DFT results

Calculations on ordered MoS1.5Se0.5 (P3m1) with DFT (LDA) yield a hole mass (harmonic mean over directions) of 0.756 m_e. With DFT-PBEsol, we obtain for titanium(IV) sulfide (TiS2) (P4_2/nmc) (pressure: 4 GPa) a volume of 16.9 Å³ per atom. As measured, TiS2 (C2/m) at ambient pressure has a volume of 39.12 Å³/atom (diffraction).